Crystal & Symmetry & System & Method & Remark & Volume [Å³/atom] & measured \\
\hline
TiSiO4 & P2 & -2.4% uniaxial strain along [010] & rigid-ion Morse (force field) & - & 16.1 & - \\
orthorhombic BiTaF8 & #65 & - & PET-MAD-S 1.6+D3(BJ) (machine-learned potential) & - & 13.2 & - \\
trigonal ZrSn4S8Se2 & #156 & - & PBE+D3(BJ) & - & 23.0 & - \\
D022 TiAl3 & I4/mmm & at 4.5 GPa & EAM (force field) & doubtful: it relaxed to a cell whose proportions differ from the given one's by over 8% & 16.1 & - \\
cubic FePtNi2 & #216 & - & SevenNet-0 (machine-learned potential) & - & 12.5 & - \\
tetragonal ordered Ba0.5Sr0.5NbO3 & #123 & at 3 GPa & PET-MAD-S 1.6 (machine-learned potential) & - & 13.3 & - \\
alpha-CaAlF5 & - & - & PBE+D3(BJ) & - & 13.5 & volume 13.09 Å³/atom (diffraction) \\
tetragonal Mn2As & #129 & -1.2% uniaxial strain along [110] & PBEsol & - & 13.0 & unstrained Mn2As (P4/nmm): volume 14.86 Å³/atom (diffraction) \\